With DFT-LDA, we obtain for Mn3Pt (Pm-3m) (remark: not the ground state) a calculated bandgap energy of 0.00 eV. Experiment gives Mn3Pt (cubic L1_2, Pm-3m) a band gap of 0 eV (metallic, no gap).
With rSCAN, we obtain for Sc2ZrAs2S2 (Pmmm) (ε_biax = +3% in the (010) plane, all other strains zero) a D(E) averaged from about 0.2 eV below to about 0.2 eV above EF of 0.387 states/eV per atom.
With PET-OMat-S (machine-learned potential), we obtain for Sr3SeTe2 (P-6m2) (remark: without LO-TO splitting) a maximum zone-center phonon frequency (no LO-TO splitting) of 166 cm⁻¹.
Calculations on PtPd2NiGe4 (Pm) (ε_biax = -4.5% in the (001) plane, all other strains zero) with DFT (PBEsol) yield a D(E) averaged from about 0.2 eV below to about 0.2 eV above EF of 0.295 states/eV per atom, a ΔE vs. the undeformed cell of 76.92 meV atom⁻¹ and a mean in-plane stress σ∥ (positive = tensile) of -20.17 GPa.
Calculations on MgZnSi2O6 (Pmc21) with SevenNet-l3i5+D3(BJ) (machine-learned potential) yield a shear modulus (VRH average) of 130.1 GPa, a Hill-averaged Young's modulus of 333.9 GPa, a Hill-averaged Poisson ratio of 0.283, a polycrystalline P-wave velocity of 9.433 km s⁻¹, a polycrystalline shear wave velocity of 5.191 km s⁻¹ and a θD from elastic constants of 850.2 K.
Calculations on WS2 (P42/mnm) with DFT-LDA yield a D(E) averaged from about 0.2 eV below to about 0.2 eV above EF of 0.534 states/eV per atom.
Calculations on Al2O2Se (I4/mmm) with DFT-LDA yield a formation energy of -2.15 eV atom⁻¹.
Calculations on K4ZnPAs (R3m) with MACE-MPA-0 (machine-learned potential) yield an atomic volume of 35.7 Å^3/atom.
With PBEsol+D3(BJ), we obtain for Mg3ZnO4 (Cmmm) (biaxial ε∥ = -3%, (001) plane) an atomic volume of 8.9 Å^3/atom.
Calculations on rhombohedral AlF3 with DFT (PBEsol) yield a calculated bandgap energy of 7.46 eV. In experiments on AlF3 (R-3c), the band gap is 11.0 eV (approximate value).
With EAM (force field), we obtain for Au3Cu (Pm-3m) (+2% axial strain in the [001] direction) an atomic volume of 15.8 Å^3/atom. As measured, unstrained Au3Cu (Pm-3m) has a volume of 15.76 Å³/atom (diffraction).
Calculations on orthorhombic tridymite (SiO2) (C2221) with PET-OMat-S (machine-learned potential) yield an atomic volume of 15.6 Å^3/atom. Experiment gives it a volume of 15.08 Å³/atom (diffraction).